Calculated properties

Within r2SCAN+rVV10, the (111) surface of La3BiO (space group Pm-3m) is found to have a γ_surf of 0.99 J/m^2.
Within r2SCAN+rVV10, the (11-24) surface of NiAs-type BaO (space group P63/mmc) is found to have a γ_surf of 0.80 J/m^2.
Within r2SCAN+rVV10, the (100) face of PdBi2 (space group #205) is found to have an E_vac − EF of 3.87 eV.
Ba2PdO3 (space group #71) was studied in r2SCAN+rVV10, where its crystal density equals 6.88 g/cc, its ΔE vs. competing phases equals -67 meV atom⁻¹ and its E_coh equals 5.16 eV/atom.
Ca2PtAsTe (space group P63/mmc) was studied in r2SCAN, where its crystal density equals 6.25 g/cc, its ΔE vs. competing phases equals 59 meV atom⁻¹, its E_coh equals 4.40 eV/atom and its N(EF) equals 0.42 per eV per atom.
Cr2C (dichromium carbide) (space group #58) was studied in r2SCAN, where its net magnetization equals 0.00 μB per atom.
Rb7Al6Si6 (space group #107) was studied in r2SCAN+rVV10, where its enthalpy of formation equals -0.05 eV/atom.
Within r2SCAN, NbXeF7 (space group #2) is found to have a high-frequency dielectric constant ε∞ (r2SCAN) of 2.41.
Within r2SCAN, Zn2Ga4Se5S3 (space group #8) is found to have a donor level depth EC − ED (hydrogenic model) of 30.0 meV, an aB* of a hydrogen-like donor of 25.2 Å and an ε_static (point-charge screening) of 9.5.
Within r2SCAN+U, Sr4MnTiO8 (space group Cmmm) is found to have a maximum on-site magnetic moment of 2.56 μ_B, a μ0M of 0.00 T and a ferromagnetic stabilization energy relative to the lowest competing magnetic order of -9 meV per magnetic atom.
Ti5C4N (space group R-3m) was studied in r2SCAN, where its crystal density equals 5.00 g/cc, its ΔE vs. competing phases equals 8 meV atom⁻¹, its E_coh equals 7.05 eV/atom and its N(EF) equals 0.20 per eV per atom.
In7HfV7O28(CO4) (space group #8) was studied in r2SCANh, where its net magnetization equals 0.00 μB per atom.
Within r2SCAN+U+rVV10, Co2TcO4(OH)3 (space group P-3) is found to have an enthalpy of formation of -1.30 eV/atom.
In experiments on Li2ZnSnS4 (Pc), the band gap is 2.87 eV (powder, diffuse reflectance). Li2ZnSnS4 (space group #31) was studied in HSE06, where its computed minimum direct energy gap equals 3.03 eV and its computed SOC-corrected band gap equals 3.02 eV.
The (010) face of Lu2Se3 (lutetium sesquiselenide) (space group #70) was studied in the study of adsorption in HSE06+D4 (starting from r2SCAN's structures), where its O adsorption energy (HSE06+D4) equals 1.14 eV, its S adsorption energy (HSE06+D4) equals -0.26 eV and its HSE06-D4 adsorption energy of O relative to that of S equals 1.40 eV.
Within r2SCAN, Sc6B8NF (space group P3m1) is found to have a G of 146 GPa and a Young's modulus of 342 GPa.